First-principles data

crystal; symmetry; case; functional; remark; result; observed
tetragonal Cr2 Ga2 Y1; I4/mmm; -; r2SCAN; -; volume 18 Å³ per atom; -
tetragonal Au1 P1 Pt5; P4/mmm; -; r2SCAN; -; volume 16 Å³ per atom; -
hexagonal Ge2 Mn3 Pb1; P6/mmm; -; PBEsol; -; "density of states within about 0.2 eV of the Fermi level 0.483 states/eV per atom; spin polarisation near the Fermi level -24.95 %; largest spin moment on one atom 2.019 μB; magnetocrystalline anisotropy per volume (positive for an easy axis) -0.907 MJ/m³; orbital moment of the most magnetic element 0.020 μB; shear modulus (Hill average) 82.66 GPa"; -
tetragonal Ga2 Hf2 Nb1; P4/mbm; keeping the Ta2NbGa2 lattice; PBEsol; -; bulk modulus 212 GPa; -
triclinic F6 In1 Pd1; P-1; -; BEEF-vdW; doubtful: the average over energy may be far from the value at the Fermi level itself, and can even change the other way; density of states within about 0.2 eV of the Fermi level 0.597 states/eV per atom; -
tetragonal Ru1 Ta1 W6; P4/mmm; -; PET-OMat-S (machine-learned potential); -; "shear modulus (Hill average) 118.4 GPa; Young's modulus (Hill average) 310.7 GPa; elastic constant C11 436.6 GPa; elastic constant C12 194.5 GPa; elastic constant C13 200.3 GPa; elastic constant C33 419.0 GPa"; -
cubic perovskite BaFeO3; -; -2.4% uniaxial strain parallel to [111]; r2SCAN+SOC; -; net moment 0.8 μB per atom; unstrained BaFeO3 (cubic perovskite, Pm-3m): saturation moment per atom = 0.7 μB (powder, in a saturating field, magnetisation)
hexagonal Co1 Ni1 Pt2; P-6m2; keeping the CoNiCu2 lattice; r2SCAN; -; net moment 0.8 μB per atom; -
In3GaBSb5; R3m; -3% uniaxial strain along [0001]; r2SCAN; -; "lattice constant a 4.441 Å; lattice constant c 52.90 Å; density 5.700 g/cm³; mean distance to the nearest neighbour 2.616 Å; shortest distance from In to its first shell of neighbours 2.757 Å; longest distance from In to its first shell of neighbours 2.782 Å"; -
trigonal Ba1 Cu2 Mg1 P2; P-3m1; +3% (10-10) biaxial strain; LDA; -; density of states within about 0.2 eV of the Fermi level 0.137 states/eV per atom; -
tetragonal carbon disulfide (CS2); P4_2/mnm; external pressure of 2 GPa; r2SCAN+D3(BJ); -; calculated smallest direct gap 2.732 eV; -
SrPdIn3Ga; Cm; -1% uniaxial strain along [010]; HSE06; -; calculated band gap 0.0 eV; -
monoclinic Ga1 In3 S4 Te2; Cm; -; PET-OMat-S (machine-learned potential); -; bulk modulus 17 GPa; -
CoPt2Ni5; I4/mmm; -; r2SCAN; -; energy of formation 0.0 eV per atom; -
rhombohedral Co2 Ru1 Si2; R3m; -; PET-OMat-S (machine-learned potential); -; lowest optical phonon at the zone centre (negative if imaginary) 140.3 cm⁻¹; -
ZnGaSiN3; Cc; -; DD-r2SCANH; -; "calculated smallest direct gap 5.015 eV; median energy of the optical transitions 10.69 eV"; -
Sr4CoAg3; R-3m; -; PBEsol; not the ground state; volume 27 Å³ per atom; -
Ti2Ag5; R-3m; -; MACE-MPA-0 (machine-learned potential); -; "elastic constant C44 23.14 GPa; Poisson's ratio (Hill average) 0.388; longitudinal speed of sound in a polycrystal 3.737 km/s; transverse speed of sound in a polycrystal 1.601 km/s; elastic Debye temperature 205.8 K"; -
tetragonal As2 C1 Na2; I4/mmm; -; WC; doubtful: the cell is unstable against strain in DFT; "elastic constant C11 37.80 GPa; elastic constant C12 7.57 GPa; elastic constant C13 5.97 GPa; elastic constant C33 4.11 GPa; elastic constant C44 -4.97 GPa"; -
C40 TiSi2; P6222; -; r2SCAN; -; "lattice constant a 4.705 Å; lattice constant c 6.561 Å; density 4.120 g/cm³; mean distance to the nearest neighbour 2.564 Å"; "TiSi2 (C54, Fddd): density = 4.04 g/cm³; TiSi2 (P6422): a = 4.71, c = 6.53 Å (film, convergent-beam electron diffraction with pattern matching)"
HfMo5; Cmmm; -; HSEsol+SOC; -; calculated band gap 0.0 eV; -
trigonal Cr1 Se4 Te2 W2; P3m1; external pressure of 8 GPa; evGW0@r2SCAN; -; calculated smallest direct gap 0.847 eV; -
monoclinic Nb2 Pd1 Se6; C2/m; (100) plane strained biaxially by -1.5%, remaining dimensions unchanged; rVV10; -; "density of states within about 0.2 eV of the Fermi level 0.212 states/eV per atom; energy relative to the unstrained cell 4.328 meV/atom; mean in-plane stress, positive in tension -2.042 GPa"; -
trigonal As2 Cs1 K1 Zn2; P-3m1; -; r2SCAN; -; bulk modulus 35 GPa; -